Computed values

tetragonal intermetallic SrLiZn [P4/nmm] was studied in AM05, where its calculated VBM–CBM gap equals 0.00 eV.

Within HSE12s, trigonal indium aluminum antimonide (InAlSb₂) [P3m1] (under biaxial strain of +4.5% in the (11-20) plane) is found to have a calculated VBM–CBM gap of 0.19 eV.

monoclinic vanadium bismuth oxide (VBiO₅) [C2/c] (+1.5% (001) biaxial strain, out-of-plane dimension fixed) was studied in LDA, where its calculated VBM–CBM gap equals 0.78 eV.

Within HSE06, orthorhombic titanium vanadium antimonide (TiV₂Sb) [Ama2] is found to have a calculated VBM–CBM gap of 0.00 eV.

Within HISS, tetragonal intermetallic FeIr₂Al₃ [P4/mmm] is found to have a calculated VBM–CBM gap of 0.00 eV.

Within HSE06, cubic intermetallic AgPdAl₂ [Fm-3m] is found to have a calculated VBM–CBM gap of 0.00 eV.

Within PBEsol+DMFT, hexagonal intermetallic Mo₃Co₂Ni [P-6m2] (constrained to the Mo₃Ru₂Ni lattice) is found to have a calculated VBM–CBM gap of 0.00 eV.

fluorite-type CoSi2 [Fm-3m] (+1% biaxial strain in the (110) plane) was studied in HSE06, where its calculated VBM–CBM gap equals 0.00 eV.

Sr2InTaO6 [Fm-3m] was studied in PBEsol, where its calculated VBM–CBM gap equals 4.26 eV. In the lab, Sr2InTaO6 (P21/c) shows a band gap of 3.84 eV (powder, diffuse reflectance).

tetragonal Ge₃Te [P4/mmm] was studied in r²SCAN, where its calculated VBM–CBM gap equals 0.00 eV.

tetragonal intermetallic Nb₃In [P4/mmm] was studied in LDA, where its calculated VBM–CBM gap equals 0.00 eV. In experiments on Nb3In (Pm-3n), the band gap is 0 eV (a metal, no gap).

orthorhombic intermetallic Sc₂ZrMg [Pmm2] was studied in WC, where its calculated VBM–CBM gap equals 0.00 eV.

Hf2ZrTiO8 [Cmm2] (+2.4% biaxial strain in the (001) plane) was studied in HSE06, where its calculated VBM–CBM gap equals 4.26 eV.

Within HSE06, cubic intermetallic PdCuAl₂ [Fm-3m] is found to have a calculated VBM–CBM gap of 0.00 eV.

Within r²SCAN, RbK2TeH [P4/mmm] is found to have a calculated VBM–CBM gap of 3.18 eV.

tetragonal B₂NP [P-4m2] (at 6 GPa) was studied in r²SCAN, where its calculated VBM–CBM gap equals 0.65 eV.

monoclinic intermetallic MgAg₂Al₂ [C2/m] (under biaxial strain of +3.6% in the (001) plane) was studied in HSE06, where its calculated VBM–CBM gap equals 0.00 eV.

monoclinic RbKAs₂F₈ [C2] was studied in r²SCAN, where its calculated VBM–CBM gap equals 5.24 eV.

tetragonal rubidium thallium niobium selenide (RbTl₂NbSe₄) [I-42m] (at 2 GPa) was studied in r2SCANh, where its calculated VBM–CBM gap equals 2.56 eV.

Within AM05, InSb-IV [Cmcm] (+2.4% uniaxial strain along [100]) is found to have a calculated VBM–CBM gap of 0.00 eV. Experimentally, unstrained InSb (zincblende, F-43m) has a band gap of 0.17 eV (300 K).

indium nitride (InN) ([1-100]–[11-20] shear strain: +3.6%) was studied in HSE06, where its calculated VBM–CBM gap equals 0.61 eV. As measured, unstrained InN (P63mc) has a band gap of 0.7 eV (300 K, direct).

Within CAM-B3LYP, trigonal magnesium mercury sulfide (MgHg₂S₃) [P3m1] is found to have a calculated VBM–CBM gap of 3.49 eV.

Within HSE06, trigonal LuHfSbO₆ [P312] is found to have a calculated VBM–CBM gap of 4.97 eV.

rhombohedral indium gallium selenide (In₃GaSe₄) [R3m] (under biaxial strain of -1.5% in the (0001) plane) was studied in GW (G0W0@r2SCAN), where its calculated VBM–CBM gap equals 1.65 eV.

Within DSH, rhombohedral MgCd₃S₂Se₂ [R3m] is found to have a calculated VBM–CBM gap of 1.23 eV.

monoclinic CuAgHgSnSe₂Te₂ [C2] (under biaxial strain of -0.8% in the (010) plane) was studied in PBEsol, where its calculated VBM–CBM gap equals 0.00 eV.

Within PBEsol0, triclinic In₂GaAlSb₃As [P1] is found to have a calculated VBM–CBM gap of 1.56 eV.

cubic lithium gold iodide (Li₂AuI) [Fm-3m] was studied in ωB97X, where its calculated VBM–CBM gap equals 3.85 eV.

Within r2SCAN+D3(BJ)-ATM, cubic intermetallic ZrTiMoPd [F-43m] (constrained to the ZrTiMoCu lattice) is found to have a calculated VBM–CBM gap of 0.00 eV.

cubic intermetallic Cr₃Al [Fm-3m] was studied in r²SCAN (remark: doubtful: the gap is so narrow that the bands may be crossed or inverted), where its calculated VBM–CBM gap equals 0.14 eV.

hexagonal ZnTe [P6₃mc] (under biaxial strain of -1.2% in the (0001) plane) was studied in r2SCAN0, where its calculated VBM–CBM gap equals 3.29 eV. Measurements on ZnTe (P63mc) find a band gap of 2.3 eV (nanostructure, micro-photoluminescence of single nanowires at room temperature).

orthorhombic Nb₈AsP₇ [Cmm2] was studied in r²SCAN, where its calculated VBM–CBM gap equals 0.00 eV.